TaTiRu2 (P4/mmm) by MACE-MPA-0 (machine-learned potential) -> volume 15.1 A^3/atom
SbAs (C2) by MACE-MPA-0 (machine-learned potential) (remark: doubtful: it relaxed to a cell whose proportions differ from the given one's by over 8%) -> volume 27.8 A^3/atom; vs measured: SbAs (R-3m): volume = 25.35 Å³/atom (diffraction)
Al₃Zr₃C₅ (P6₃/mmc, No. 194) by DFT-PBEsol -> volume 12.0 A^3/atom
Heusler MnCo₂Ti, shear strain of +3.6% between the [110] and [001] directions by rSCAN (remark: doubtful) -> computed E_gap 0.00 eV
HgSiNSb (P3m1, No. 156) by DFT-PBE -> formation energy per atom 0.37 eV per atom
Ge₁₁C (P3m1, No. 156), biaxial ε_∥ = -0.8%, (0001) plane by DFT-PBEsol -> volume 20.9 A^3/atom
Pt₆MoNb (P-6m2, No. 187) by PET-OMat-S (machine-learned potential) -> volume 15.7 A^3/atom
3C-SiC by optB88-vdW -> elastic stiffness c44 248.1 GPa, Poisson's ratio from the Hill-averaged bulk and shear moduli 0.145, empirical-model Hv 29.54 GPa, polycrystalline longitudinal sound velocity 12.18 km/s, transverse wave speed c_T in a polycrystalline solid 7.845 km/s, Θ_D (elastic) 1172 K; vs measured: C44 = 256 GPa (cubic), Poisson's ratio = 0.19 (β), Knoop hardness = 2540 kgf/mm² (beta, CVD, 500 g load), longitudinal speed of sound = 11.2 km/s (cubic), Debye temperature = 1200 K (3C, 300 K); SiC (phase not stated): transverse speed of sound = 7.52 km/s (ceramic, 293 K, sintered)
Fe₃Mn (P4/mmm, No. 123) by DFT-PBE -> density of states N(E) averaged over approximately E_F ± 0.2 eV 0.995 states/eV per atom, average Fermi velocity 2.439 10⁵ m/s, DOS spin polarization near E_F 42.34 %, maximum local spin moment 2.297 μB
WCoSi₂ (P4/mmm, No. 123) by PET-OMat-S (machine-learned potential) -> formation energy per atom -0.12 eV per atom
Mo₂N (I4₁/amd, No. 141), biaxial ε_∥ = +2.4%, (001) plane by PET-OMAD-S (machine-learned potential) -> energy difference ΔE with respect to the unstrained lattice 19.66 meV/atom, average in-plane stress (σ_xx + σ_yy)/2 (tensile > 0) 11.03 GPa
HfZrBa₂O₆ (Fm-3m, No. 225) by DFT-PBE -> hole effective mass m_h* harmonically averaged over directions 1.152 m_e
AlNiCuAg (F-43m, No. 216) by WC -> density of states N(E) averaged over approximately E_F ± 0.2 eV 0.429 states/eV per atom, average Fermi velocity 8.015 10⁵ m/s
Sr2TiPbO6 (Fm-3m) by MACE-MPA-0+D3(BJ) (machine-learned potential) -> bulk modulus B 143 GPa
ScGa2AlO6 (Cm), +4.5% biaxial strain in the (001) plane by DFT (LDA) -> longest Al bond length in the first coordination shell 2.090 Å, strain perpendicular to the (001) plane -2.516 %
AgLi₄F₅ (C2/m, No. 12) by DFT-PBEsol -> effective mass of electrons 1.04 m_e